DFT results

HgPt3S4 (P2/m, monoclinic) was studied in r²SCAN, where its density equals 9.10 g/cm³, its energy relative to competing phases equals 43 meV/atom and its cohesive energy of the solid equals 4.09 eV/atom.
U2Os6B (Fm-3m) was studied in r²SCAN, where its ΔHf equals -0.30 eV/atom.
Within r²SCAN, LiMn2Sn2S8 (C2, monoclinic) is found to have a volume per atom of 20.6 Å³/atom.
Within r2SCAN+D4, (SCl2)(SF6)(Cl2)2 (P1) is found to have a net magnetization of 0.00 μ_B/atom.
Measurements on MgV2O6 (C2/m) find a formation enthalpy of -526.19 kcal/mol (298 K). Within r²SCAN, magnesium metavanadate (C2, monoclinic) is found to have a ΔHf of -2.62 eV/atom.
Within r2SCAN+rVV10, Hf2TiN4 (Fd-3m) is found to have a net magnetization of 0.00 μ_B/atom.
When Li7O2Br3 (I4/mmm) is measured, the volume is 14.66 Å³/atom (diffraction). layered antiperovskite Li7O2Br3 (I4/mmm) was studied in r2SCAN0, where its volume per atom equals 13.7 Å³/atom.
aluminium vanadate (P-1, triclinic) was studied in r²SCAN, where its ΔHf equals -2.87 eV/atom.
Within HSE06, perovskite cadmium hafnate is found to have a calculated direct gap Eg^dir of 4.04 eV, a density of 9.03 g/cm³ and an energy relative to competing phases of 13 meV/atom.
Mg3Fe2O4(OH)4 (P-3m1) was studied in r2SCAN+rVV10, where its ΔHf equals -1.95 eV/atom.
Within r2SCAN+rVV10, NaLi(HSO4)2 (P1) is found to have a volume per atom of 11.4 Å³/atom.
zabuyelite (lithium carbonate) was studied in r2SCAN+D4, where its net magnetization equals 0.00 μ_B/atom.
Within r²SCAN, CuAu7 (Im-3m, cubic) is found to have a net magnetization of 0.00 μ_B/atom.
In experiments on BaSO4 (Pnma), the cohesive energy is 2929 kJ/mol (298 K, enthalpy of atomisation at 298.15 K). In experiments on BaSO4 (barite, Pnma), the density is 4.45 g/cm³. barium sulfate (F-43m, cubic) was studied in r²SCAN, where its density equals 3.99 g/cm³, its energy relative to competing phases equals 152 meV/atom and its cohesive energy of the solid equals 5.03 eV/atom.
Within GGA-PBE, KBa2IO6 (P2_1/c, monoclinic) is found to have a volume per atom of 17.1 Å³/atom.
As measured, LiBeAs (P4/nmm) has a volume of 14.57 Å³/atom (diffraction). LiBeAs (P63mc) was studied in r²SCAN, where its volume per atom equals 13.4 Å³/atom.
RbLu(SO4)2 (P-3m1) was studied in r²SCAN, where its net magnetization equals 0.00 μ_B/atom.
NaLiTa2O6 (I4/mmm, tetragonal) was studied in r²SCAN, where its net magnetization equals 0.00 μ_B/atom.
Ba5Al16S29 (P1) was studied in HSEsol, where its volume per atom equals 22.7 Å³/atom.
Mn2OCl2 (Fdd2, orthorhombic) was studied in r²SCAN, where its volume per atom equals 17.9 Å³/atom.
double perovskite Ba2MgMoO6 (gap: G0W0) was studied in the Bethe-Salpeter equation (on r2SCAN's bands), where its lowest singlet exciton binding energy from the Bethe–Salpeter equation equals 0.999 eV, its energy separation from S1 to the first bright excitonic state equals 602 meV, its energy spacing from the lowest singlet exciton (S1) to the first nondark one equals 602 meV, its total oscillator strength per unit volume of the lowest-energy bright exciton equals 1.23 per nm³, its lowest bright exciton oscillator strength for optimally polarised light equals 1.2 per nm³ and its ΔEST equals 366.5 meV.
RbMnCrTe3 (P3m1, trigonal) was studied in r2SCAN+rVV10, where its ΔHf equals -0.70 eV/atom.
CsOsWO6 (Imma, orthorhombic) was studied in r2SCAN+U, where its density equals 7.40 g/cm³.
K3Ag3P2 (R-3m, rhombohedral) was studied in HSEsol, where its ΔHf equals -0.35 eV/atom.
Within GGA-PBE, rhombohedral perovskite mercury titanate (R-3c, rhombohedral) is found to have a volume per atom of 11.8 Å³/atom.
Within r2SCAN+rVV10, Rb2TcI6 (Fm-3m, cubic) is found to have a density of 4.80 g/cm³, an energy relative to competing phases of -53 meV/atom and a cohesive energy of the solid of 2.82 eV/atom.
palmierite-type Ba3Nb2O8 (R-3m) was studied in r²SCAN, where its rigidity modulus equals 28 GPa and its E equals 73 GPa.
Sc3IrPt2Sn3 (P-62m, hexagonal) was studied in r²SCAN, where its volume per atom equals 19.3 Å³/atom.
When Na2Se (Fm-3m) is measured, the density is 2.62 g/cm³ (298 K) and the cohesive energy is 2.72 eV per atom (heats of formation). Within r²SCAN, sodium selenide (Pnma, orthorhombic) is found to have a density of 2.90 g/cm³, an energy relative to competing phases of 31 meV/atom and a cohesive energy of the solid of 2.80 eV/atom.
Within PET-OMat, harmonic (on a structure that the potential relaxed and DFT didn't), Ba2LaCu2AuO7 (Pmmm, orthorhombic) (element: Cu) is found to have a minimum optical mode frequency at Γ from a machine-learning force field (MLFF, imaginary modes negative) of -230 cm⁻¹, a ML-potential frequency of the top Gamma-point phonon excluding the LO shift of 601 cm⁻¹, a minimum phonon frequency over cell-doubling q-points with a machine-learned interatomic potential (negative values denote imaginary frequencies) of -230 cm⁻¹, a frequency of the most unstable phonon mode with a machine-learned interatomic potential (negative, or 0 if all modes are stable) of -230 cm⁻¹ and a MLIP maximum phonon frequency of 633 cm⁻¹.
Na2HgSnSe4 (I-42m, tetragonal) was studied in r2SCAN+rVV10, where its net magnetization equals 0.00 μ_B/atom.
Within GGA-PBE, TaW2 (C2/m) is found to have a ΔHf of -0.11 eV/atom.